{"formula": "Sn4Pt", "sg": "Ccce", "xc": "the Boltzmann equation for a metal (on r²SCAN's electron-phonon coupling, with PBEsol's spin-orbit correction)", "mean free path of electrons at 300 K in r2SCAN, with any correction for spin-orbit coupling [nm]": 8.9, "phonon-limited resistivity at 300 K [μΩ cm]": 35.48, "resistivity at 300 K of a square wire 8 nm wide in r2SCAN, with any correction for spin-orbit coupling [μΩ cm]": 55.9, "Drude lifetime of the electrons at 300 K in r2SCAN, with any correction for spin-orbit coupling [fs]": 12.3, "ratio of the highest to the lowest resistivity by direction in r2SCAN, with any correction for spin-orbit coupling": 1.24, "phonon-limited resistivity at 300 K along the best direction in r2SCAN, with any correction for spin-orbit coupling [μΩ cm]": 32.67, "measured": "resistivity = 42 μΩ cm (orthorhombic Sn4Pt type, single crystal, 295 K, electrical transport)"}